GeSe (R3m): calculated and measured properties

Lattice constant c
- lab: 10.01 Å (powder XRD)
- calculated, rVV10: 10.62 Å